First-principles data

compound & space group & case & method & remark & theoretical E$_{gap}$ [eV] & experiment \\
\hline
BaRh3Pb2 & P6mm & no spin & r2SCAN & - & 0.0 & - \\
BiGaO3 & Cm & - & r²SCAN+rVV10 & - & 2.5 & - \\
BeTb$_2$S$_4$ & Pm & - & HSE06 & 4f levels left out & 3.0 & - \\
K2AlF5 & P4/mmm & - & r2SCAN & - & 7.4 & - \\
MgRbAs & P4/nmm & - & r²SCAN+rVV10 & - & 1.6 & - \\
CaSiP$_2$ & Fdd2 & - & r²SCAN+rVV10 & - & 1.5 & - \\
BePd$_2$I & P4/nmm & - & HSE06 & - & 0.0 & - \\
V$_2$Cu$_3$O$_8$ & P-1 & - & r2SCAN & - & 1.1 & band gap = 2.18 eV (powder, diffuse reflectance) \\
NH$_4$GeBr$_3$ & R3m & - & r²SCAN+D4 & - & 1.4 & - \\
BiLi$_3$O$_4$ & I4/mmm & - & HSE06 & - & 2.5 & - \\
Mo$_2$RbCs$_3$O$_8$ & P-3m1 & - & HSE06 & - & 6.2 & - \\
Y$_4$Ce$_3$O$_{12}$ & P1 & - & r2SCAN & - & 2.4 & - \\
In$_3$ZnAsSe$_4$ & P1 & - & HSE06 & - & 1.7 & - \\
Rb$_{2}$MoF$_{6}$ & I4/mmm, No. 139 & - & PBE & - & 0.2 & - \\
Ag$_3$TlSe$_2$ & C2/m & - & PBE & - & 0.3 & - \\
MgLuCsO$_3$ & Cmcm & - & HSE06 & - & 5.1 & - \\